First-principles data

MACE-MPA-0 (machine-learned potential) run on Mo2PbSrO8 in I-4, no. 82 finished: compression modulus = 68 GPa
r2SCAN0 run on AlIn7Sb8 in Amm2, no. 38, uniaxial strain ∥ [010]: -3%, transverse dimensions constant finished: calculated min. direct gap = 1.567 eV, elastic strain energy = 9.039 meV/atom, uniaxial stress (tension positive) = -2.933 GPa
r2SCAN run on V2NbTaPbO11 in R3m, no. 160, (0001) plane strained biaxially by +1% finished: strain along the (0001) plane normal = -0.825 %
AM05 run on TiTa2HfO8 in P2/m, no. 10 finished: electronic density of states near the Fermi level (within about 0.4 eV) = 0.418 states/eV per atom, spin polarisation in the vicinity of the Fermi level = 41.25 %, largest local spin magnetic moment μ_spin = 0.820 Bohr magnetons
PBEsol run on SnCo in Pm-3m, no. 221 finished: net magnetic moment μ = 0.31 Bohr magnetons per atom
GLLB-SC run on As2SO2 in C2, no. 5, (001) plane strained biaxially by +4.5% finished: mh* (harmonic average over directions) = 1.339 m_e
r2SCAN+D3(BJ) run on CH2ClI in Pna21, no. 33, (001) plane strained biaxially by +0.5% finished: conduction-band effective mass = 1.40 m_e
PET-MAD-S 1.6 (machine-learned potential) run on AuPd3Mg4 in R-3m, no. 166 (remark: without LO-TO splitting) finished: highest optical phonon frequency at Γ = 284 1/cm
MEAM (force field) run on Ni2Fe7 in P-31m, no. 162 (remark: without LO-TO splitting) finished: highest optical phonon frequency at Γ = 251 1/cm
HSE12 run on SnCdPb2Te4 in R3m, no. 160, -1.5% [0001] uniaxial strain finished: calculated E_gap = 0.71 eV
r2SCAN run on GaYH4F2 in I4/mmm, no. 139 finished: conduction-band effective mass = 0.85 m_e
MACE-MPA-0 (machine-learned potential) run on GaLiGeO4 in I-4, no. 82 finished: volume = 13.2 Å3/atom [observed: GaLiGeO4 (R-3): volume = 12.41 Å³/atom (diffraction)]